DFT results

| crystal | space group | theory | result | measured |
|---|---|---|---|---|
| CoHfZn11 | C2/m, no. 12 | r²SCAN | calculated band gap 0.0 eV | - |
| BiIrO6Sn | P-31c, no. 163 | HSE | sizes of the largest moments within atomic spheres (Ir) 0.89 μB; sizes of the largest moments within atomic spheres (O) 0.11 μB | - |
| ZrTi2AgC | P4/mmm | r²SCAN | electrons per atom (filled shells, Zr 4d) 3.1; band centre from the Fermi level (filled shells, Zr 4d) -2.21 eV; electrons per atom (filled shells, Ti 3d) 2.8; band centre from the Fermi level (filled shells, Ti 3d) -1.75 eV; electrons per atom (filled shells, Ag 4d) 9.7; band centre from the Fermi level (filled shells, Ag 4d) -4.95 eV | - |
| SrZn2 | Imma, no. 74 | r²SCAN | volume 23 Å³/atom | volume = 24.28 Å³/atom (diffraction) |